{"compound": "Pb2SiS4", "space_group": "Ama2", "method": "PET-OMAD-S (machine-learned potential)", "bulk elastic modulus [GPa]": 35}
{"compound": "CsAg₂RhCl₆", "space_group": "R-3", "method": "DFT (LDA)", "remark": "doubtful: it includes the strain energy of another functional's geometry", "formation energy per atom [eV/atom]": -0.96}
{"compound": "ZrNbCB", "space_group": "P4/mmm", "method": "SCAN+rVV10", "volume per atom [Å3/atom]": 12.5}
{"compound": "MgHgGe2As4", "space_group": "I-4", "system": "+1.2% uniaxial strain along [001]", "method": "PET-OMAD-S (machine-learned potential)", "wavenumber of the lowest-lying optical phonon at the Brillouin zone centre (negative if imaginary) [1/cm]": 31.11}
{"compound": "VPd₅", "space_group": "Cmmm", "method": "SevenNet-l3i5 (machine-learned potential)", "Hill-averaged shear modulus GH [GPa]": 49.28, "isotropic Young's modulus in the Voigt–Reuss–Hill (VRH) scheme [GPa]": 133.4, "isotropic Poisson ratio (VRH)": 0.354, "longitudinal sound velocity vl (polycrystalline) [km s⁻¹]": 4.506, "polycrystalline transverse sound velocity [km s⁻¹]": 2.142, "elastic Debye temperature θD [K]": 290.7}
{"compound": "Ti₄Mo₃Ir", "space_group": "Pmmm", "method": "r²SCAN+rVV10", "formation energy per atom [eV/atom]": -0.34}
{"compound": "RhPt₂Ga₂", "space_group": "P-3m1", "method": "LDA (VWN)", "N(E) within ~0.2 eV of EF [states/eV per atom]": 0.221}
{"compound": "Sr2Ca2SbBiO", "space_group": "I4mm", "system": "-2% uniaxial strain along [001]", "method": "DFT (r2SCAN)", "cell parameter a [angstrom]": 4.830, "lattice parameter c [angstrom]": 16.74, "density [g cm⁻³]": 5.120, "⟨dNN⟩ [angstrom]": 2.764, "shortest Sb–neighbor distance in the first coordination shell [angstrom]": 3.278, "longest Sb–neighbour distance in the first coordination sphere [angstrom]": 3.451}
{"compound": "CaPbGa₂O₅", "space_group": "Cm", "method": "DFT (PBEsol)", "density [g cm⁻³]": 6.710, "⟨dNN⟩ [angstrom]": 2.005, "cell parameter a [angstrom]": 7.934, "b [angstrom]": 14.67, "lattice parameter c [angstrom]": 5.525, "cell angle beta (conventional cell) [degrees]": 134.1}
{"compound": "ZrPd2Ga", "space_group": "Fm-3m", "method": "MS2", "formation energy per atom [eV/atom]": -0.77}
{"compound": "BeO", "space_group": "P42/mnm", "method": "r²SCAN+D3(BJ)", "computed min. direct gap [eV]": 8.215, "measured": "BeO (wurtzite, P63mc): band gap = 10.6 eV"}
{"compound": "alpha-B", "space_group": "R-3m", "system": "at 10 GPa", "method": "PET-OMAD-S (machine-learned potential)", "remark": "without LO-TO splitting", "highest phonon wavenumber at q = 0 (without LO–TO splitting) [1/cm]": 1203}
{"compound": "Na2LiNbS4", "space_group": "P-42m", "method": "DFT (PBEsol)", "wavenumber of the lowest-lying optical phonon at the Brillouin zone centre (negative if imaginary) [1/cm]": 40.26, "mean electronic dielectric constant ε∞": 2.584, "n_avg (long-wavelength limit, mean over directions)": 1.607, "linear birefringence (e-ray index minus o-ray index)": 0.102}
{"compound": "Tl₂LiIrCl₆", "space_group": "I4/m", "method": "PET-MAD-S 1.6 (machine-learned potential)", "bulk elastic modulus [GPa]": 28}
{"compound": "ordered Cs₀.₄Rb₀.₆H", "space_group": "C2/m", "method": "DFT (PBEsol)", "remark": "doubtful", "harmonic mean of the directional hole effective masses [m0]": 0.991}
{"compound": "CaIn₄Sb₂", "space_group": "C2/m", "method": "PET-MAD-S 1.6 (machine-learned potential)", "bulk elastic modulus [GPa]": 36}
{"compound": "In2ScAlO6", "space_group": "R-3", "method": "DFT (PBEsol)", "low-frequency dielectric constant": 19.0}
{"compound": "Nb₁₀PbSi", "space_group": "C2/m", "method": "SevenNet-0 (machine-learned potential)", "formation energy per atom [eV/atom]": -0.01}
{"compound": "Sc₆As₂PSe₃", "space_group": "C2/m", "method": "DFT (r2SCAN)", "volume per atom [Å3/atom]": 20.1}
{"compound": "KScSe₂", "space_group": "R-3m", "method": "hybrid DFT (HSE06)", "computed min. direct gap [eV]": 3.102}
{"compound": "Ba4O3F2", "space_group": "C2/m", "method": "hybrid DFT (HSE06)", "computed min. direct gap [eV]": 4.489}
{"compound": "Ti₂ZnGe₃", "space_group": "Amm2", "system": "biaxially strained by +2% in the (100) plane, cell otherwise fixed", "method": "r²SCAN+SOC", "N(E) within ~0.2 eV of EF [states/eV per atom]": 0.485, "energy difference ΔE with respect to the unstrained lattice [meV atom⁻¹]": 9.653, "average of the two in-plane principal stresses (tension taken as positive) [GPa]": 4.691}
{"compound": "La₃Au", "space_group": "P4/mmm", "method": "DFT (r2SCAN)", "N(E) within ~0.2 eV of EF [states/eV per atom]": 1.444, "Fermi velocity averaged over the Fermi surface [10⁵ m/s]": 2.983, "Drude plasma energy ħω_p averaged over directions [eV]": 4.248, "intraband plasma energy for polarisation parallel to the basal plane [eV]": 4.435, "c-axis unscreened plasma energy [eV]": 3.845, "direction-averaged ρλ [10⁻¹⁶ Ω m²]": 10.93}
{"compound": "Cu4SSeTe2", "space_group": "P3m1", "system": "+1% biaxial strain in the (10-10) plane", "method": "SCAN+rVV10", "N(E) within ~0.2 eV of EF [states/eV per atom]": 0.708}